First-principles data

CuSe (copper monoselenide) (space group P4_2/mmc) was studied in MACE-MPA-0 (machine-learned potential), where its energy of formation equals -0.08 eV/atom. When CuSe (P63/mmc) is measured, the formation enthalpy is -39.6 kJ/mol (at 298 K, by calorimetry).
GaMg2AgSe4 (space group Pmn2_1) ((010) biaxial strain, ε = +3.6%) was studied in r²SCAN, where its lattice constant a equals 8.760 Å, its lattice constant b equals 6.840 Å, its lattice constant c equals 7.065 Å, its density equals 4.253 g/cm³, its mean distance to the nearest neighbour equals 2.503 Å and its shortest distance from Mg to its first shell of neighbours equals 2.583 Å.
Within PET-OMat-S (machine-learned potential), HfP (hafnium phosphide) (space group Fm-3m) is found to have a volume of 17.9 Å³/atom.
PbSi4Ge5 (space group Cm) was studied in PBEsol, where its mean distance from the Pb site to its 4 nearest neighbours equals 2.652 Å.